Computed values

Within SOGGA, silver aluminum sulfide (P3m1, trigonal) (-2.4% equibiaxial strain in (11-20)) is found to have an energy relative to the unstrained structure of 11.83 meV/atom and an average in-plane stress (tensile positive) of -4.389 GPa.

Within r2SCAN meta-GGA, Ga2AlAs3 (P3m1, trigonal) (+3.6% equibiaxial strain in (0001)) (remark: without LO-TO splitting) is found to have a top zone-centre optical mode of 370 1/cm.

Within r2SCAN meta-GGA, HfZr2Rh6Ga3 (Immm) is found to have a theoretical density of 10.64 g cm⁻³, an avg. NN distance r_NN of 2.722 Å, a cell parameter a of 4.217 Å, a b-axis lattice constant of 6.947 Å, a length of lattice vector c of 12.65 Å and an average distance from Hf to its 12 nearest neighbors of 2.806 Å.

CuAl (Pm-3m, cubic) was studied in HISS, where its calculated energy band gap equals 0.00 eV. When CuAl (C2/m) is measured, the band gap is 0 eV (metallic, no gap).

NbGeSe (P4/nmm, tetragonal) was studied in rVV10 (remark: doubtful: the cells may differ in a second way, such as a distortion that only some of them made, so their differences needn't come from the stated change), where its mean atomic volume equals 18.7 Å3/atom.

Li2O (P42/mnm) was studied in DFT-LDA, where its mean atomic volume equals 8.9 Å3/atom. In experiments on Li2O (Fm-3m), the volume is 8.26 Å³/atom (diffraction).

Cd3Zn2Te5 (I-4m2, tetragonal) was studied in DFT (PBEsol), where its hole effective mass (harmonic mean over directions) equals 0.155 mₑ, its VRH shear modulus G equals 17.14 GPa, its polycrystalline Young's modulus (Hill) equals 45.57 GPa, its stiffness matrix element C11 equals 71.52 GPa and its stiffness matrix element C12 equals 24.17 GPa.

Pt3Rh (Pm-3m, cubic) was studied in HSE06 hybrid DFT, where its mean atomic volume equals 14.7 Å3/atom.

InGa2AlAs4 (Pmm2) (+0.8% biaxial strain in the (100) plane) was studied in SOGGA, where its energy relative to the unstrained structure equals 1.244 meV/atom and its average in-plane stress (tensile positive) equals 1.104 GPa.

LaSbS2F2 (Pmn21, orthorhombic) was studied in DFT (PBEsol), where its mean atomic volume equals 18.6 Å3/atom.

Within DFT-LDA, wurtzite magnesium selenide (+1.2% equibiaxial strain in (10-10)) is found to have an energy relative to the unstrained structure of 1.561 meV/atom and an average in-plane stress (tensile positive) of 0.797 GPa.

Within HSE06 hybrid DFT, strontium peroxide (C2/c, monoclinic) (-1.5% equibiaxial strain in (001)) is found to have a calculated energy band gap of 4.99 eV.

MgHgS2 (P3m1, trigonal) was studied in DD-RSH-CAM, where its calculated minimum direct band gap equals 2.040 eV.

Within r2SCAN+SOC, In4GaPAs4 (Imm2, orthorhombic) (uniaxial strain ∥ [010]: -1.6%) is found to have an energy relative to the unstrained structure of 1.924 meV/atom and a uniaxial tensile stress (negative in compression) of -1.449 GPa.

In2PbBr2I2 (C2/m, monoclinic) was studied in HSE06 hybrid DFT, where its average distance from In to its 8 nearest neighbors equals 3.589 Å.

MgZrFe4 (F-43m, cubic) was studied in HSE06 hybrid DFT, where its mean atomic volume equals 15.5 Å3/atom.

ZrMnCoSi (F-43m, cubic) was studied in DFT (PBEsol), where its highest Gamma-point phonon wavenumber of the calculated cell equals 338.7 1/cm.

NaRhSe2 (R3m, rhombohedral) was studied in DFT-LDA (remark: doubtful: it includes the strain energy of another functional's geometry), where its formation energy per atom equals -0.63 eV atom⁻¹.

LuMn2Si2 (I4/mmm, tetragonal) was studied in MVS, where its density of electronic states g(E) within roughly 0.2 eV on either side of the Fermi level equals 0.600 states/eV per atom, its spin polarization near the Fermi level equals -13.84 % and its largest local spin magnetic moment μ_spin equals 2.556 μB.

Within r2SCAN meta-GGA, Ba2MgAu (P3m1, trigonal) is found to have a calculated energy band gap of 0.00 eV.

KNa2Sb (Fm-3m, cubic) (biaxially strained by +1.6% in the (001) plane, cell otherwise fixed) was studied in HSE06@PBE, where its calculated minimum direct band gap equals 1.286 eV. In experiments on KNa2Sb (cubic, AlCu2Mn type, Fm-3m), the band gap is 1.0 eV (p-type).

Within PET-OMAD-S (machine-learned potential), In3GaSb4 (P-4m2, tetragonal) is found to have a mean atomic volume of 33.0 Å3/atom.

Ca3P2O8 (C2/m, monoclinic) was studied in TASK, where its calculated minimum direct band gap equals 7.374 eV.

δ-Al3Ni2 (uniaxial strain ∥ [11-20]: -3%) was studied in HSE06 hybrid DFT, where its density of electronic states g(E) within roughly 0.2 eV on either side of the Fermi level equals 0.203 states/eV per atom, its energy relative to the unstrained structure equals 8.529 meV/atom and its uniaxial tensile stress (negative in compression) equals -6.902 GPa.

Within MACE-MPA-0+D3(BJ) (machine-learned potential), IBrCl2 (P-1, triclinic) (under 8 GPa) is found to have a lowest optical phonon frequency at Γ (imaginary shown as negative) of 54.05 1/cm.

Ag2CdZn3AlGaS8 (P1) was studied in r2SCAN+SOC (remark: doubtful: it includes the strain energy of another functional's geometry), where its E_mix (ref. Ag2CdZn3Ga2S8 and Ag2CdZn3Al2S8, both P1) equals 0.322 meV/atom.

EuGe2-type barium disilicide was studied in DFT-LDA (remark: without LO-TO splitting), where its top zone-centre optical mode equals 423 1/cm. Experimentally, BaSi2 (orthorhombic, Pnma) has a highest zone-centre phonon of 486 cm⁻¹ (film, Raman microscopy).

Within HSE06 hybrid DFT, In2AlPSb2 (Cm, monoclinic) (under 2 GPa) is found to have a lowest optical phonon frequency at Γ (imaginary shown as negative) of 50.64 1/cm.

LuInSe2 (R3m, rhombohedral) (+0.5% equibiaxial strain in (0001)) was studied in HISS, where its mean atomic volume equals 28.0 Å3/atom.

Rb2Sc2F4BrCl3 (I4mm, tetragonal) was studied in DFT-LDA, where its E_mix (ref. RbScF2Cl2 and RbScF2Br2, both P4/mmm) equals 2.220 meV/atom.

Within rMGGAC, GaBNAs (P-6m2, hexagonal) is found to have a calculated minimum direct band gap of 0.705 eV.

AlSiP (P3m1) was studied in PBEsol+D3(BJ), where its mean atomic volume equals 20.0 Å3/atom.